At the GGA-PBEsol level, Zn substituting for Pd (Zn_Pd) (site 2 of 5) in MnPd14Ga (space group P4/mmm) (1 in 28) (remark: doubtful) shows a net spin moment of the cell of 10.47 μB.

At the DFT-LDA level, the (010) surface plane of Ga6P2As3Sb (space group Cm) (12.0 Å film) shows an ionization energy of 5.05 eV.

According to MEAM (force field), the (001) surface plane of MnCo8 (space group I4/mmm) (5.2 Å film) has a surface energy of 2.07 J/m2.

At the r²SCAN level, Te substituting for As in Al6P5As (space group C222) (1 in 6) shows a lattice constant a of 5.525 Å, a lattice constant b of 16.57 Å, a lattice constant c of 5.510 Å, a mean distance from the doped site to its 4 nearest neighbours of 2.657 Å and a change in volume per atom of 0.464 %.

According to GGA-PBEsol, Pt4Pd4Zn (space group I4/mmm) has a lowest optical phonon at the zone centre (negative if imaginary) of 96.32 cm⁻¹.

At the PET-OMat-S (machine-learned potential) level, a neutral P-on-Ga antisite defect (P_Ga) (site 3 of 3) in In3Ga3P2As4 (space group P3m1) (48-atom cell, from the pure elements) shows a defect formation energy of 1.90 eV.

According to TASK, V substituting for Hg in HgTe (space group P3221) (1 in 12) has a net spin moment of the cell of 3.007 μB and a largest spin moment on one atom of 2.793 μB.

At the PET-OMAD-S (machine-learned potential) level, TiNb2Ge2 (space group P4/mbm) shows a bulk modulus of 158 GPa.

According to SG4, W substituting for Nb (W_Nb) (next to 2 Au and 12 Nb) in Nb3Au2 (space group I4/mmm) (6.67% W) has a density of states within about 0.4 eV of the Fermi level of 0.639 states/eV per atom.

At the HSE level, a neutral Al vacancy (V_Al) (site 1 of 3) in Sc4Al3N7 (space group Cm) (42-atom cell, from the pure elements) (remark: doubtful: it includes the strain energy of another functional's geometry) shows a defect formation energy of 9.25 eV.

According to AM05, neutral interstitial H (H_i) in Pd3Sn (space group I4/mmm) (32-atom cell) has a density of states within about 0.4 eV of the Fermi level of 0.391 states/eV per atom.

At the GGA-PBEsol level, Cd3Zn2SeTe4 (space group I-4m2) shows an elastic Debye temperature of 184.4 K.

According to PET-OMat-S (machine-learned potential), Pd4Te (space group Fdd2) has an energy of formation of -0.21 eV/atom.

According to GGA-PBEsol, the (100) surface plane of Zr4NiCu (space group I422) (6.5 Å film) has a density of states within about 0.2 eV of the Fermi level of 1.073 states/eV per atom.

At the HSE level, a neutral Ti-on-Te antisite defect (Ti_Te) in TiPd9Te2 (space group P4/mmm) (24-atom cell, from the pure elements) (remark: doubtful: it includes the strain energy of another functional's geometry) shows a defect formation energy of -1.35 eV.

According to HISS, the (100) surface of GeSi3 (space group Pmmn) (11.7 Å film, hydrogen-capped) has a calculated band gap of 1.89 eV.

At the HSE12s level, the (110) surface plane of CaBiS2Br (space group C2/m) (7.7 Å film) shows an ionization energy of 6.65 eV.

According to HSE06+D3(BJ), Ca substituting for Sb (Ca_Sb) in tetradymite-type Sb2SeTe2 (space group R-3m) (1 in 14) has a calculated widest gap near the Fermi level of 0.312 eV and a calculated gap between filled and empty levels of 0.000 eV. When undoped Sb2SeTe2 (R-3m) is measured, the band gap is 0.34 eV (296 K, optical transmission).

At the BEEF-vdW level, Ta2Re3W2 (space group Cm) (remark: doubtful: it includes the strain energy of another functional's geometry) shows an energy of mixing from Ta2W5 and Ta2Re5 in the C2/m structure of -46.51 meV/atom.

At the GGA-PBEsol level, the (100) surface plane of Cs2TcBr4I2 (space group I4/mmm) (15.5 Å film) shows a work function of 5.35 eV.

At the DFT-LDA level, P substituting for N (P_N) in NaNCO (space group R3m) (1 in 8) (remark: doubtful: it includes the strain energy of another functional's geometry) shows a substitution energy of 2.63 eV.

At the GGA-PBEsol level, the (010) surface of Ga3AlAs2Sb2 (space group Cm) (6.3 Å film) shows a surface energy of 0.61 J/m2.

At the r2SCAN+D3(BJ) level, CdZn2S2Te (space group P3m1) shows a hole mass (harmonic mean over directions) of 0.286 m_e.

At the MS-PBEl level, the (100) surface plane of IrCuB (space group Fdd2) (8.6 Å film) (remark: doubtful: it includes the strain energy of another functional's geometry) shows a surface energy of 2.15 J/m2.